ZnZr₃ (#194) | HSE06 | average volume per atom: 20.7 Å³/atom
tetragonal perovskite lead titanium oxide, applied [110]–[001] shear of +3% | r²SCAN (remark: without LO-TO splitting) | highest-frequency Γ mode without LO–TO splitting: 741 cm⁻¹; vs lab value: unstrained PbTiO3 (tetragonal perovskite, P4mm): highest zone-centre phonon = 626.8 cm⁻¹ (ceramic, 300 K, unpolarised Raman)
titanium orthosilicate (#65), under an applied pressure of 20 GPa | revTPSS | average volume per atom: 8.7 Å³/atom
Al₅As₃Sb₂ (#44), +2% (001) biaxial strain | HSE06 | calculated E_g^dir: 1.432 eV
Li₃VSe₄ (#215) | HSE06 | average volume per atom: 29.8 Å³/atom
SnGe2SiO8 (Cmmm) | r²SCAN | hole effective mass (harmonic mean over directions): 1.415 mₑ | isotropic shear modulus μ (Hill approximation): 145.8 GPa | Young's modulus E in the Hill approximation: 366.2 GPa | Poisson's ratio (Hill): 0.256 | longitudinal acoustic velocity (polycrystalline average): 8.563 km/s
ScTiB₄ (#191) | HSE06 (remark: doubtful: it includes the strain energy of another functional's geometry) | formation energy per atom: -1.03 eV per atom
Mg₂ScAg (#123) | r²SCAN | mass density: 4.060 g cm⁻³ | nearest-neighbor distance averaged over all atoms: 2.960 Å | average distance d_avg from Sc to the 8 nearest atoms: 3.054 Å | average distance d_avg from Ag to the 8 nearest atoms: 3.054 Å
Rb₂AcYS₄ (#10) | PBEsol (remark: doubtful) | m_e*: 0.56 mₑ
NaBeP (#194) | LDA | average volume per atom: 16.3 Å³/atom
Nb₂Zn (#129) | HSE06 | lowest ω_opt(Γ) (< 0 if imaginary): 72.03 cm⁻¹
Sr₄SbAs₃H₄ (#8) | r²SCAN | m_e*: 0.45 mₑ